LAK run on monoclinic AgAuSnO₂ in C2/c, No. 15 finished: mean electron effective mass = 0.46 electron masses
HSE06 run on LiZnSH in R-3m finished: calculated smallest direct gap = 4.354 eV, hole mass (harmonic mean over directions) = 0.600 m_e
LDA+U run on Cd2MnS3 in P63mc, +3% biaxial strain in the (11-20) plane (remark: not the ground state) finished: net magnetic moment = 0.83 μB per atom
EAM (force field) run on L10 AuCu in P4/mmm, -1.6% uniaxial strain along [001] finished: energy relative to the unstrained cell = 0.252 meV/atom, uniaxial stress, positive in tension = -0.322 GPa
PBEsol run on orthorhombic Ti₂NbIr in Ama2, No. 40 finished: formation energy = -0.56 eV per atom
PBEsol run on orthorhombic MgNi₂P₂ in Fmmm, No. 69 finished: lattice constant a = 5.394 Å, lattice constant b = 5.410 Å, lattice constant c = 8.928 Å, density = 5.191 g/cm³, mean distance to the nearest neighbour = 2.342 Å, mean distance from P to its 5 nearest neighbours = 2.216 Å
PBEsol run on hexagonal Ru₂N in P6₃/mmc, No. 194 finished: density of states within about 0.2 eV of the Fermi level = 0.892 states/eV per atom
PET-OMat-S (machine-learned potential) run on hexagonal HfAu₂ in P6/mmm, No. 191, fixed HfCu₂ cell finished: lowest optical phonon at the zone centre (negative if imaginary) = 35.69 cm⁻¹
r2SCAN run on Mg3RhAg2 in P4/mmm finished: volume = 16.9 Å³ per atom
PBEsol run on monoclinic Ge₂BiSbTe₅ in Cm, No. 8 finished: formation energy = -0.08 eV per atom
LDA run on TiSi2-type TiGe₂, +0.5% equibiaxial strain in (001) finished: volume = 15.3 Å³ per atom [experiment: unstrained TiGe2 (Fddd): volume = 15.97 Å³/atom (diffraction)]
PBEsol run on rhombohedral InBNAs in R3m, No. 160 finished: density of states within about 0.2 eV of the Fermi level = 0.043 states/eV per atom, shear modulus (Hill average) = 66.04 GPa, Young's modulus (Hill average) = 167.6 GPa, elastic constant C11 = 225.6 GPa, elastic constant C12 = 65.94 GPa, elastic constant C13 = 54.24 GPa
DD-PBE0+SOC run on tetragonal BeZn₂HgTe₄ in P-42m, No. 111 finished: calculated band gap = 1.28 eV
HISS+SOC run on trigonal Pb₂HgSSe₂ in P3m1, No. 156 (remark: doubtful) finished: mean electron effective mass = 0.20 electron masses
PET-OMAD-S (machine-learned potential) run on W3Zn2CdIn6 in Fmmm, on the lattice of W3Zn2CdAl6 (remark: without LO-TO splitting) finished: highest zone-center phonon frequency = 287 cm⁻¹
r2SCAN run on monoclinic AgInSe₂ in C2/m, No. 12 finished: calculated band gap = 0.56 eV [experiment: AgInSe2 (chalcopyrite, I-42d): band gap = 1.24 eV (300 K)]